Simulation summary

lanthanum vanadate (LaVO4) (#180) by r2SCAN → volume 18 Å³/atom [lab value: LaVO4 (P21/c): volume 13.90 Å³/atom (293 K, diffraction)]
CaCu3Ge4O12 (#204) by PBE → volume 10 Å³/atom
RbMnF4 (#55) by r2SCAN+U → volume 16 Å³/atom [lab value: RbMnF4 (P21/c): volume 15.33 Å³/atom (293 K, diffraction)]
tantalum diboride (TaB2) (#194) by r2SCAN → volume 10 Å³/atom [lab value: TaB2 (P6/mmm): volume 8.98 Å³/atom (diffraction)]
RBBF (RbBe2(BO3)F2) (#155) by HSE06 → volume 13 Å³/atom [lab value: volume 12.53 Å³/atom (293 K, diffraction)]
strontium titanate (SrTiO3) (#167) by r2SCAN → volume 12 Å³/atom [lab value: SrTiO3 (Pm-3m): volume 11.85 Å³/atom (diffraction)]
Cs2TcI6 (#225) by r2SCAN → volume 44 Å³/atom
trirutile-type nickel tantalate by PBE → volume 12 Å³/atom [lab value: volume 11.33 Å³/atom (diffraction)]
CsAgNiF6 (F222) by r2SCAN+U → volume 17 Å³/atom
MgFe2AsN (Cmcm) by r2SCAN → volume 13 Å³/atom
Rb2Li4O3 (#12) by r2SCAN+U → volume 13 Å³/atom
Mn4NiSiP4 (#121) by r2SCAN → volume 16 Å³/atom
Rb2NaCoH6 (#225) by PBE → volume 14 Å³/atom
Eu3SnN (#221) by r2SCAN → volume 25 Å³/atom
boron subphosphide (B6P) (#166) by PBE → volume 9 Å³/atom
BeB2C2 (Imm2) by r2SCAN → volume 8 Å³/atom